Simulation summary

formula; symmetry; case; method; remark; result; lab value
tetragonal ZrAl₃; -; -; SevenNet-0 (machine-learned potential); -; volume 17.5 Å³ per atom; volume 17.26 Å³/atom (diffraction)
In₂AlSb₃; #156; neutral Sb-site vacancy (next to 4 In), vs. pure elements, 24 atoms/cell; PBE; doubtful: it includes the strain energy of another functional's geometry; formation energy 1.32 eV; -
Ni2MgSn; Fm-3m; (110) surface, 8.6 Å film; PBEsol; -; "mean distance to the nearest neighbour 2.566 Å; distance between the film's outermost nuclei 6.816 Å; shortest distance between two atoms 2.493 Å"; -
ordered Si₁.₅Ge₀.₅C; #156; Sb-on-Ge substitution, 1/4 substitution; PBE+D3(BJ); doubtful; substitution energy 1.89 eV; -
HfNb₂VC₄; #160; -; PET-MAD-S 1.6 (machine-learned potential); -; volume 11.0 Å³ per atom; -
Sr₂CuO₄; #139; Ni-on-Cu substitution, 1/5 substitution; LDA; -; "lattice constant a 3.786 Å; lattice constant c 12.07 Å; mean distance from the doped site to its 6 nearest neighbours 1.868 Å; change in volume per atom -0.411 %"; -
ordered Mg₀.₆Zn₀.₄O; #12; neutral O-site vacancy (next to 3 Mg and 3 Zn), 30-atom supercell; LDA; -; "mean outward shift of the defect site's first shell of neighbours -0.063 Å; largest shift of a host atom 0.267 Å"; -
La2ScInO6; P21/c; (010) surface, 11.7 Å film; r2SCAN+rVV10; doubtful: it includes the strain energy of another functional's geometry; surface energy 1.41 J/m²; -